At the revPBE+D3(BJ) level, Cd2TeSe (P-4m2) shows a volume of 31.2 Å3/atom. According to r²SCAN, the (11-20) surface of ordered TiPtGe0.5Si0.5 (R3m) (thickness t = 4.2 Å) has a surface energy per unit area of 2.06 J/m2. According to revTPSS, Na6AsPSe8 (P-4) (remark: doubtful: it includes the strain energy of another functional's geometry) has a formation energy referenced to the P-421c phases of Na3AsSe4 and Na3PSe4 of -0.023 meV atom⁻¹. At the EAM (force field) level, CoCu4 (C2/m) shows a minimum optical phonon frequency ω_min at the Γ point (imaginary modes negative) of 125.6 cm-1. At the GGA-PBEsol level, C_B in Mo5B2Si (Fmmm) (1/8 substitution) shows a substitutional energy of 1.50 eV. According to GGA-PBEsol, La2HgCuSb4 (P-4m2) has a volume of 25.6 Å3/atom. At the MS2 level, the (11-20) surface of lanthanum yttriate (LaYO3) (P3m1) (thickness t = 7.6 Å) shows an IP of 4.21 eV. According to GGA-PBE, Se_As in ordered In0.5Al0.5As0.5Sb0.5 (R3m) (1/7 substitution) (remark: doubtful: it includes the strain energy of another functional's geometry) has a substitutional energy of 0.19 eV. According to GGA-PBE, V_S^{×} in a sheet of HfSSe (supercell of 36 atoms at an in-plane biaxial strain of +2.4%) (remark: doubtful) has a work function Φ of 4.72 eV. At the PBE+D3(BJ) level, P_S in TaMoS2Se2 (P-6m2) (1/8 substitution) shows a unit-cell parameter a of 3.295 Å, a unit-cell parameter c of 12.21 Å, an avg. dopant–NN distance (3 neighbors) of 2.462 Å and an atomic volume change ΔΩ/Ω0 of -0.446 %. At the HSE level, the (11-20) surface of PbSnSSe (R3m) (thickness t = 6.3 Å) shows an EA of 3.81 eV. According to HSE06@PBE, the (110) surface of AlSb (F-43m) (17.6 Å film) has a calculated bandgap energy of 1.25 eV. In the lab, bulk AlSb (F-43m) shows a band gap of 1.6 eV. According to GGA-PBEsol, the (100) surface of tin antimonide (SnSb) (I-4m2) (thickness t = 11.9 Å) has a mean nearest-neighbour (NN) spacing of 2.934 Å, a film thickness (nucleus to nucleus) of 9.500 Å and a shortest nearest-neighbor distance of 2.915 Å. At the GGA-PBEsol level, TiHfCN (P4/mmm) (remark: doubtful: it includes the strain energy of another functional's geometry) shows a formation enthalpy of -1.43 eV atom⁻¹. According to r2SCAN+SOC, the (11-20) surface of Pb2CGe (R3m) (thickness t = 6.1 Å) has a density of states within about 0.2 eV of the Fermi energy of 0.338 states/eV per atom. At the DFT-LDA level, Co3Al8 (C2/m) shows a volume of 12.8 Å3/atom.